Calculated properties

M06-2X run on CO2 in Pnma, at 2 GPa finished: calculated direct gap E_g,dir = 11.24 eV
HSE run on MgZnO2 in P4/nmm finished: calculated direct gap E_g,dir = 4.644 eV; vs experiment: MgZnO2 (alloy, P63mc): band gap = 4.5 eV (film)
DFT-LDA run on Ga2AlN3 in I-4m2, -0.8% uniaxial deformation along [110] finished: calculated direct gap E_g,dir = 2.556 eV; vs experiment: Ga2AlN3 (alloy, P63mc): band gap = 4.09 eV (film, photoluminescence peak)
HSE run on In2Al2PAs3 in Cm, on the lattice of Ga2Al2PAs3 finished: calculated direct gap E_g,dir = 1.723 eV
DFT-LDA run on SnHg3ZnTe5 in R3m finished: calculated direct gap E_g,dir = 0.227 eV
HSE run on Si4C3Ge in I-42m, uniaxial strain ∥ [110]: +1%, transverse dimensions constant finished: calculated direct gap E_g,dir = 0.765 eV, strain energy = 1.459 meV per atom, σ (uniaxial, tension positive) = 3.776 GPa
HSE06+D3(BJ) run on PtNiO4 in C2/m finished: calculated direct gap E_g,dir = 1.501 eV
r²SCAN+SOC run on MgCd3SeTe3 in R3m finished: calculated direct gap E_g,dir = 1.062 eV
HSE12+SOC run on AcScSeO6 in P312 finished: calculated direct gap E_g,dir = 4.464 eV
PBEsol+D3 run on KZnP in P63/mmc finished: calculated direct gap E_g,dir = 0.940 eV
DD-RSH-CAM run on Cd2HgSe3 in P-4m2 finished: calculated direct gap E_g,dir = 1.105 eV
DD-PBE0 run on AuCuGa2O4 in P-6m2 finished: calculated direct gap E_g,dir = 2.970 eV
SOGGA run on γ′-GaSe in R-3m, -1.5% biaxial strain in the (0001) plane finished: calculated direct gap E_g,dir = 1.152 eV; vs experiment: unstrained GaSe (ε, P-6m2): smallest direct gap = 2.03 eV (single crystal, optical absorption)
HSE run on Ge3S2Se in C2/c finished: calculated direct gap E_g,dir = 0.175 eV
GGA-PBEsol run on Mg2CdO3 in P-3m1, (10-10) biaxial strain, ε = -1.6% finished: calculated direct gap E_g,dir = 2.275 eV
HSE03 run on beta-tellurium(VI) oxide, (10-10) biaxial strain, ε = +1.6% finished: calculated direct gap E_g,dir = 2.438 eV